DFT results

According to SevenNet-l3i5 (machine-learned potential), BaSrNb2O6 (Fm-3m) has an E_form of -2.76 eV atom⁻¹. According to r2SCAN, PtPd2NiSi4 (Pm) (remark: doubtful: it includes the strain energy of another functional's geometry) has an E_form of -0.53 eV atom⁻¹. According to PBE, InGaNSb (R3m, #160) has an E_form of 0.14 eV atom⁻¹. According to LDA, SnSc2S2Te2 (I-4m2, #119) (remark: doubtful: it includes the strain energy of another functional's geometry) has an E_form of -1.06 eV atom⁻¹. At the LDA level, ordered CrAl0.5Ga0.5O3 (R3, #146) (remark: not the ground state; doubtful: it includes the strain energy of another functional's geometry) shows an E_form of -2.43 eV atom⁻¹. At the PET-OMat-S (machine-learned potential) level, RuCo3Si8 (R-3m, #166) shows an E_form of -0.40 eV atom⁻¹. At the PBE level, Mg2InVO6 (Cc, #9) shows an E_form of -2.23 eV atom⁻¹. According to PBE, KCuAgI3 (Pmm2, #25) has an E_form of -0.71 eV atom⁻¹. At the PET-OMat-S (machine-learned potential) level, NiAuAg6In4 (Cm) shows an E_form of -0.03 eV atom⁻¹. According to PBEsol, AgPbLaTeO6 (F-43m, #216) has an E_form of -1.44 eV atom⁻¹. At the PBE level, ordered KBr0.75Cl0.25 (Pm-3m, #221) shows an E_form of -1.88 eV atom⁻¹. According to PBE, La2FeAlO6 (P4/mmm, #123) has an E_form of -2.79 eV atom⁻¹. At the PBEsol level, Ta4HfC5 (C2/m, #12) shows an E_form of -0.76 eV atom⁻¹. According to revTPSS, orthorhombic IrSi (remark: doubtful: it includes the strain energy of another functional's geometry) has an E_form of -0.73 eV atom⁻¹. In experiments on it, the formation enthalpy is -129 kJ/mol. At the PBE+D3(BJ) level, Au4SbAs (P4mm) (remark: doubtful: it includes the strain energy of another functional's geometry) shows an E_form of 0.13 eV atom⁻¹. At the PBEsol level, Y3Sc2BN6 (Cm) shows an E_form of -1.47 eV atom⁻¹.